Calculated properties

Calculations on a Zr$_{3}$S(110) slab [#82] (15.2-Å-thick slab) with HSE yield a density of states N(E) averaged over approximately E$_{F}$ ± 0.2 eV of 0.619 states/eV per atom.
Calculations on the (100) surface of EuPdGe3 [I4mm] (6.6 Å film) with GGA-PBEsol yield an electron spin polarization in an energy window around E$_{F}$ of 56.98 % and a largest atomic spin magnetic moment of 6.794 μ_B.
Calculations on a 2D sheet of RhSbSe$_{4}$ [#12] (3L) with rVV10 yield a valence band maximum below the vacuum level of 5.51 eV.
With HSE, we obtain for a K$_{2}$NaNbSe$_{4}$(100) slab [#121] (12.0-Å-thick slab) a calculated E$_{gap}$ of 2.47 eV.
Calculations on the (100) surface of InAlSe2 [C2/c] (12.0 Å film) with HISS yield a valence band maximum below the vacuum level of 5.64 eV.
Calculations on a Ti$_{3}$TaC$_{2}$N$_{2}$(11$\bar{2}$0) slab [#166] (6.1-Å-thick slab) with rev-vdW-DF2 yield a work function φ of 4.08 eV.
Calculations on Mn$_{4}$FePtNi$_{4}$ [#83] with HSE yield a density of states N(E) averaged over approximately E$_{F}$ ± 0.2 eV of 0.258 states/eV per atom, an electron spin polarization in an energy window around E$_{F}$ of -17.66 % and a largest atomic spin magnetic moment of 4.015 μ_B.
With r²SCAN+rVV10, we obtain for an YGe(001) slab [#141] (21.3-Å-thick slab) a density of states N(E) averaged over approximately E$_{F}$ ± 0.2 eV of 0.648 states/eV per atom.
With HSE, we obtain for a neutral In-site vacancy in Ti$_{3}$InO [#63] (30-atom simulation cell) a density of states N(E) averaged over approximately E$_{F}$ ± 0.4 eV of 0.482 states/eV per atom.
With r²SCAN, we obtain for a VRuCoGa(110) slab [#216] (6.2-Å-thick slab) (remark: doubtful) an average nearest-neighbor distance of 2.463 Å, a distance between the top and bottom atomic planes of the slab of 4.606 Å and a smallest interatomic separation of 2.420 Å.
Calculations on a VWSn(110) slab [#139] (8.9-Å-thick slab) with r²SCAN yield a net magnetization of 0.33 Bohr magnetons per atom.
Calculations on Ge substituting for As in Ta$_{4}$C$_{2}$SbAs [#187] (1 out of 4) with optB88-vdW yield a density of states N(E) averaged over approximately E$_{F}$ ± 0.4 eV of 0.372 states/eV per atom.
Calculations on a neutral Y interstitial in YIrBi [P31m] (27-atom cell, from the pure elements) with r²SCAN+D3(BJ) yield a formation energy E$_{f}$ of 2.35 eV.
Calculations on double perovskite Ca$_{2}$NiWO$_{6}$ with optPBE-vdW yield a largest atomic spin magnetic moment of 1.562 μ_B. Experiment gives it an ordered moment of 1.94 μB (for Ni, 10 K, neutron powder diffraction).
With r²SCAN+rVV10, we obtain for TaNb$_{2}$W$_{8}$ [#12] (remark: doubtful: it includes the strain energy of another functional's geometry) an E$_{f}$ of -0.07 eV per atom.
With GGA-PBEsol, we obtain for Li substituting for Zn in Ru$_{2}$ZnAl$_{3}$ [#123] (1 out of 4) (remark: doubtful) a density of states N(E) averaged over approximately E$_{F}$ ± 0.4 eV of 0.358 states/eV per atom.
With r²SCAN+D3(BJ), we obtain for Zr$_{2}$VSe$_{6}$ [#12] (remark: doubtful: two programs disagree under rVV10) a lattice constant a of 16.29 Å and a unit cell dimension c of 7.650 Å.
With LDA, we obtain for Ru$_{2}$Rh [#164] a density of states N(E) averaged over approximately E$_{F}$ ± 0.2 eV of 1.002 states/eV per atom.
With GAM, we obtain for I substituting for Te (site 2 of 4) in ordered In$_{0.125}$Ga$_{0.875}$Te$_{0.5}$S$_{0.5}$ [#156] (1 out of 12) (remark: doubtful: it includes the strain energy of another functional's geometry) a substitution energy E$_{sub}$ of 0.73 eV.
Calculations on W substituting for Zr in Zr$_{3}$O [#167] (dopant: W, 16.7%) with r²SCAN yield a unit cell dimension c of 15.42 Å, an average distance from the dopant site to its 2 nearest neighbors of 2.138 Å and a relative variation of the volume per atom of -5.575 %.
Calculations on a neutral Sc vacancy in Sc2Au2Zn3 [C2/m] (28-atom cell, from the pure elements) with PET-OMat-S (machine-learned potential) yield a formation energy E$_{f}$ of 2.46 eV.
With r²SCAN, we obtain for neutral Pd on the Cu site in Sr$_{2}$PdCuAs$_{2}$ [#187] (24-atom supercell, referenced to the pure elements) (remark: doubtful) a formation energy E$_{f}$ of -0.34 eV.
With LDA, we obtain for a neutral Ta monovacancy (6-fold site) in WTa2CN2 [P1] (cell size N_atoms = 36) a density of states N(E) averaged over approximately E$_{F}$ ± 0.4 eV of 0.210 states/eV per atom.
Calculations on ZrPd7As2 [I4/mmm] with r²SCAN+D3(BJ)-ATM yield a mean atomic volume of 16.3 Å^3/atom.
With HSE, we obtain for ordered Sn$_{0.25}$Ge$_{0.75}$Se$_{0.875}$Te$_{0.125}$ [#6] a calculated maximum gap around the Fermi energy of 1.196 eV and a calculated occupied-unoccupied gap of 1.196 eV.
Calculations on a neutral S-site vacancy (next to 2 Al and 1 Ga) in a sheet of GaAlS$_{3}$ (20-atom supercell, referenced to the pure elements) with GGA-PBEsol yield a formation energy E$_{f}$ of 2.55 eV.
With HSE, we obtain for the (10-10) surface of Au5Ag [P-62m] (4.3 Å film) (remark: doubtful: it includes the strain energy of another functional's geometry) a surface formation energy of 1.05 J/m2.
Calculations on P substituting for Se (3-fold site) in BiSb$_{5}$Se$_{2}$Te$_{7}$ [#156] (1 out of 6) with mBEEF (remark: doubtful: it includes the strain energy of another functional's geometry) yield a substitution energy E$_{sub}$ of 1.37 eV.
With HISS+SOC, we obtain for a CaLa$_{2}$Pt$_{2}$(100) slab [#127] (11.9-Å-thick slab) a calculated E$_{gap}$ of 0.00 eV.
Calculations on Fe substituting for Ni in RhNiCu2Al4 [C2] (1 in 4) with HSE yield a density of states N(E) averaged over approximately E$_{F}$ ± 0.4 eV of 0.253 states/eV per atom, an electron spin polarization in an energy window around E$_{F}$ of -0.97 %, a total spin magnetic moment of the cell of 1.687 μ_B and a largest atomic spin magnetic moment of 2.111 μ_B.
With PET-OMAD-S (machine-learned potential), we obtain for ordered AlP$_{0.4}$As$_{0.2}$Sb$_{0.4}$ [#44] an E$_{f}$ of -0.33 eV per atom.
With GGA-PBEsol, we obtain for ordered Ta$_{5}$Ge$_{2.5}$Si$_{0.5}$ [#97] a bulk modulus of 217 GPa.